First-principles data

B2 TlBr by PBE0 => unit-cell parameter a 4.027 Å [experiment: a = 3.984 Å]
α-SrAl2O4 by BLYP => cell volume per atom 14.5 Å³ per atom [experiment: volume = 13.71 Å³/atom (diffraction)]
Tl3CuNb2Se12 (No. 14) by r2SCAN0 => unit-cell parameter a 9.840 Å, b-axis length 13.609 Å, lattice constant c 17.034 Å, unit-cell angle β 118.31 deg
wurtzite CdS (No. 186) by HSE06+D3 (remark: the highest polar mode's) => zone-center TO phonon frequency 247 1/cm [experiment: zone-centre TO phonon = 235 cm⁻¹ (wurtzite, E1, bulk, Raman spectroscopy)]
alpha-MnMoO4 (C2/m) by DFT-r2SCAN => formation energy per atom -2.15 eV atom⁻¹ [experiment: formation enthalpy = -284.8 kcal/mol, or -2.058 eV/atom (298 K, solution calorimetry)]
MgCr2O4 (Cmcm) by HSE06+D3 => spin magnetic moment of Cr 2.38 μB [experiment: MgCr2O4 (I41/amd): ordered moment = 2.08 μB (for Cr, neutron diffraction)]
2H-WSe2 (No. 194) by DFT-HSE06 => unit-cell parameter a 3.284 Å, lattice constant c 15.141 Å [experiment: a = 3.28 Å]
MoBr3 (No. 59) by SCAN => spin magnetic moment of Mo 1.96 μB
tetragonal Na3SbS4 by DFT (LDA) => cell volume per atom 21.4 Å³ per atom [experiment: volume = 23.39 Å³/atom (diffraction)]
B2 TiCo by optB86b-vdW => formation energy per atom -0.41 eV atom⁻¹ [experiment: formation enthalpy = -82.6 kJ/mol (298 K, direct synthesis calorimetry)]
CsYTe3O8 (No. 148), r2SCAN-optimized structure by HSE06 with spin-orbit coupling => computed band gap 4.62 eV
triclinic CuWO4 by DFT-PBEsol => unit-cell parameter a 4.704 Å, b-axis length 4.870 Å, lattice constant c 5.891 Å, α 87.30 deg, unit-cell angle β 81.73 deg, interaxial angle gamma 86.63 deg [experiment: a = 4.71, b = 5.845, c = 4.888 Å (on the paper's own axes)]
Cs2HgSn3S8 (No. 19) by r2SCAN, corrected for spin-orbit coupling => computed band gap 2.15 eV [experiment: band gap = 2.72 eV (orthorhombic)]
MnPt (P4/mmm) by r2SCAN+D4 => cell volume per atom 14.6 Å³ per atom [experiment: volume = 14.66 Å³/atom (diffraction)]
WOF4 (P-1) by optB88-vdW => formation energy per atom -2.74 eV atom⁻¹ [experiment: WOF4 (C2/m): formation enthalpy = -333.3 kcal/mol (298 K)]
FeCr2O4 (No. 227) by PBE+D3 (remark: D3 may have made this false) => spin magnetic moment of Fe 3.07 μB, spin magnetic moment of Cr 2.32 μB
α-Sr3(PO4)2 (R-3m) by PBE0 => shear modulus (isotropic average) 43.7 GPa, Young's modulus (isotropic average) 113 GPa, isotropic transverse contraction ratio 0.291, elastic tensor component C11 148 GPa, elastic tensor component C12 64.7 GPa, elastic tensor component C13 50.6 GPa
Rb2Zn3(SeO3)4 (No. 14), r2SCAN-optimized structure by r2SCAN with spin-orbit coupling => computed band gap 4.59 eV
Li2Mo2O5(SeO3)2 (No. 31) by DFT-PBE => cell volume per atom 13.8 Å³ per atom
KAg2SbS3 (No. 2) by r2SCAN+rVV10 => formation energy per atom -0.54 eV atom⁻¹
C14 TiMn2 by AM05 => net magnetization 0.00 μB per atom
Rh2O3 (R-3c) by AM05 => computed Eg (direct) 0.85 eV [experiment: Rh2O3 (III, Pbca): band gap = 1.2 eV]
monoclinic MoO2 by r2SCANh (remark: in its own antiferromagnetic order) => net magnetization 0.00 μB per atom
K3Cu3Th2S7 (No. 63) by HSEsol => computed Eg (direct) 2.31 eV [experiment: optical gap = 2.49 eV (at an unstated temperature, by optical spectroscopy)]
Er2CdS4 (No. 227) by HSE06+D3 (remark: 4f levels left out) => computed Eg (direct) 2.06 eV [experiment: band gap = 1.8 eV (spinel)]
layered LiVO2 (R-3m) by vdW-DF2 => computed Eg (direct) 0.09 eV
A15 Zr3Au by BLYP => formation energy per atom -0.36 eV atom⁻¹
rock-salt RbI (No. 225) by optB86b-vdW => formation energy per atom -1.55 eV atom⁻¹ [experiment: formation enthalpy = -79 kcal/mol (298 K)]
θ-CuAl2 (I4/mcm) by revTPSS => elastic tensor component C33 214 GPa, elastic tensor component C44 30.5 GPa, elastic tensor component C66 55.3 GPa
spinel HgCr2S4 by PBE+D3 (remark: D3 may have made this false) => cell volume per atom 19.0 Å³ per atom
η-carbide-type Ti4Ni2O by rVV10 => cell volume per atom 13.1 Å³ per atom [experiment: volume = 12.98 Å³/atom (diffraction)]
rhombohedral KIO3 by r2SCANh => static relative permittivity 9.3 [experiment: KIO3 (P1): static permittivity = 10 (293 K, at 100 kHz)]